First-principles data

trigonal CaAl12Si4O27 [P-3] by r2SCAN+rVV10 → cell volume per atom 9 Å^3/atom
cubic BaPtSi [P213] by DFT-r2SCAN → cell volume per atom 25 Å^3/atom
monoclinic K2SnTe4 [P21/c] by HSEsol → net magnetization 0.0 μ_B/atom
CsAsCl4 [Pbcm] by diffusion Monte Carlo on cohesion (with LDA's fixed nodes, against r2SCAN) → cohesive energy correction ΔE_coh from diffusion quantum Monte Carlo 0.03 eV/atom
CeFe4B4 [P42/n] by DFT-r2SCAN → crystal density 7.10 g/cm^3, energy relative to competing phases 58 meV/atom, energy of cohesion 5.58 eV/atom, total density of states (TDOS) at EF 0.88 per eV per atom
tetragonal Ba2ZnN2 [I4/mmm] by DFT-r2SCAN → cell volume per atom 23 Å^3/atom; vs observed: volume 22.51 Å³/atom (diffraction)
monoclinic ScTi2N2 [C2/m] by DFT-r2SCAN → shear modulus μ 129 GPa, Young's modulus E 315 GPa
orthorhombic Cu2HgSe2S(100) slab [Cmc21] by DFT-r2SCAN → surface energy 0.4 J/m²